First-principles data

Q: What does WC give for the (001) surface of Fe2Al3 (I4/mmm) (7.1 Å film)?
A: The net magnetization is 0.0 Bohr magnetons per atom.

Q: What does Stillinger-Weber (force field) give for Cd2HgS2Se (#36) (remark: without LO-TO splitting)?
A: The ω_max(Γ) is 368 cm-1.

Q: What does HSE06 give for the (010) surface of HfPd8Al2 (Immm) (10.3 Å film) (remark: doubtful: it includes the strain energy of another functional's geometry)?
A: The specific surface energy is 1.8 J m⁻².

Task: estimate the r²SCAN result for aluminum incorporated on the zinc sublattice (Al_Zn) (next to 4 Au, 4 Ir and 6 Zn) in Ir2AuZn3 (#123) (site fraction 1/12) (remark: doubtful).
Answer: average DOS within approximately ±0.4 eV of the Fermi level 0.243 states/eV per atom

Task: estimate the r²SCAN result for Sc3GeTe2 (#70).
Answer: a-axis lattice constant 8.200 Å, b-axis lattice constant 11.56 Å, lattice parameter c 24.38 Å, crystal density 5.321 g cm⁻³, average nearest-neighbor distance ⟨dNN⟩ 2.779 Å and shortest interatomic distance 2.707 Å

Q: What does r²SCAN give for the ordered Sr1.5Ca0.5Zn(110) surface (#99) (10.9 Å slab)?
A: The average nearest-neighbor distance ⟨dNN⟩ is 3.169 Å, the film thickness (nucleus to nucleus) is 8.607 Å and the shortest interatomic distance is 3.031 Å.

Q: What does MACE-MPA-0 (machine-learned potential) give for FeCo3Pd2 (#164)?
A: The G_VRH is 70.79 GPa, the VRH Young's modulus is 186.8 GPa, the elastic constant C11 is 291.4 GPa, the elastic constant C12 is 122.4 GPa, the elastic constant C13 is 102.1 GPa and the elastic constant C33 is 316.2 GPa.

Q: What does PBEsol give for a neutral Ru vacancy (8-fold site) in Ru3Ir2Cu2Al3 (P-1) (30-atom cell, from the pure elements)?
A: The E_form is 0.9 eV.

Task: estimate the LC-ωPBE+SOC result for Si6CGe5 (#1).
Answer: computed largest energy gap near the Fermi level 4.903 eV and computed HOMO-LUMO gap 4.903 eV

Q: What does WC give for Mn8In (I4/mmm)?
A: The computed band-gap energy is 0.0 eV.

Task: estimate the PET-OMAD-S (machine-learned potential) result for the LaHg2(11-20) surface (#191) (7.5 Å slab).
Answer: specific surface energy 0.8 J m⁻²

Task: estimate the BEEF-vdW result for Zn substituting for Cu in KCuTe (P63/mmc) (1 in 8) (remark: doubtful: the moment doesn't fit the electron count, so bands are partly filled on this k-mesh).
Answer: total spin moment per cell 0.633 μB and largest atomic spin magnetic moment 0.077 μB

Q: What does TASK give for a neutral missing francium atom (v_Fr) in FrLiWO4 (#82) (28-atom supercell)?
A: The total spin moment per cell is 1 μB and the largest atomic spin magnetic moment is 0.083 μB.

Task: estimate the r²SCAN result for the TaIr(100) surface (#141) (9.7 Å slab).
Answer: specific surface energy 3.2 J m⁻²

Q: What does SOGGA give for strontium incorporated on the calcium sublattice (Sr_Ca) in PbCl2-type calcium difluoride (site fraction 1/8)?
A: The computed largest energy gap near the Fermi level is 7.270 eV and the computed HOMO-LUMO gap is 7.270 eV.
Experimentally, undoped CaF2 (Fm-3m) has a band gap of 12.0 eV.

Q: What does r²SCAN give for neutral antisite scandium on the ruthenium sublattice (Sc_Ru) in ScNbRuRh (#216) (32-atom cell, μi = μi(pure element))?
A: The E_form is 1.9 eV.

Task: estimate the r2SCAN+SOC result for Cl substituting for S in PdBiS (P213) (1 in 8).
Answer: average DOS within approximately ±0.4 eV of the Fermi level 0.362 states/eV per atom

Q: What does PET-MAD-S 1.6 (machine-learned potential) give for silver incorporated on the copper sublattice (Ag_Cu) in HgBa2CuO4 (#123) (site fraction 1/4)?
A: The substitution energy is 1.3 eV.

Task: estimate the PBEsol result for the ordered Cs0.5Na2.5Bi(11-20) surface (#156) (13.6 Å slab).
Answer: average nearest-neighbor distance ⟨dNN⟩ 3.215 Å, film thickness (nucleus to nucleus) 12.22 Å and shortest interatomic distance 3.038 Å

Task: estimate the PET-OMat-S (machine-learned potential) result for MoIr4Cu3Al4 (#5) (remark: without LO-TO splitting).
Answer: ω_max(Γ) 382 cm-1

Task: estimate the HSE06 result for Zr substituting for Ta in K3Ta2BiO9 (P-3m1) (1 in 4).
Answer: computed largest energy gap near the Fermi level 2.763 eV, computed HOMO-LUMO gap 0.000 eV and largest atomic spin magnetic moment 0.181 μB

Q: What does HSE06 give for arsenic incorporated on the sulfur sublattice (As_S) (next to 4 Cd) in Cd4ZnS4Te (#119) (site fraction 1/12) (remark: doubtful: it includes the strain energy of another functional's geometry)?
A: The substitution energy is 2.4 eV.

Task: estimate the HSE06 result for In3S (#166).
Answer: computed band-gap energy 0.0 eV

Q: What does rVV10 give for Pt4SSe4Te3 (#6)?
A: The average DOS within approximately ±0.4 eV of the Fermi level is 0.357 states/eV per atom.